First-principles data

[r2SCAN+D4] Cd2SO [P4/mmm], -0.5% equibiaxial strain in (110): calculated VBM–CBM gap = 0.63 eV
[HSE06] SiGe5N8 [Cc], -2.4% biaxial strain in (001), no Poisson relaxation: calculated VBM–CBM gap = 4.81 eV
[PBE] zinc-blende silicon carbide, under uniaxial strain of +2% in the [001] direction: calculated VBM–CBM gap = 1.25 eV; vs lab value: unstrained SiC (beta, F-43m): band gap 2.4 eV
[r2SCAN] wurtzite GaP [P63mc], at 2 GPa: calculated VBM–CBM gap = 1.76 eV; vs lab value: GaP (P63mc): band gap 2.19 eV (nanostructure, film, 10 K, photoluminescence excitation)